compound; space group; functional; volume per atom [Å³/atom]; experimental value
tetragonal RhAg8; #139; r2SCAN; 17; -
orthorhombic CaAu2SiSe4; #23; PET-OMat-S+D3(BJ) (machine-learned potential); 25; -
hexagonal ZrNiGe; #186; PBEsol; 16; -
orthorhombic CoPt3Cu5; #42; PBEsol; 13; -
orthorhombic Pb5SnSe6; #38; r2SCAN+rVV10; 28; -
tetragonal CaSc2Pt3; #123; PET-MAD-S 1.6 (machine-learned potential); 19; -
monoclinic tin(IV) oxide (SnO2); #12; r2SCAN; 13; SnO2 (P42/mnm): volume = 11.91 Å³/atom (diffraction)
cubic ordered Sr0.75Ca0.25Se; #221; r2SCAN; 30; -
orthorhombic RuRh5Al6; #71; r2SCAN+D3(BJ)-ATM; 13; -
B2AsP; Pmc21; PBEsol; 13; -
monoclinic Sn2PtS6; #12; MACE-MPA-0+D3(BJ) (machine-learned potential); 21; -
tetragonal Rb2AsOF5; #107; r2SCAN; 17; -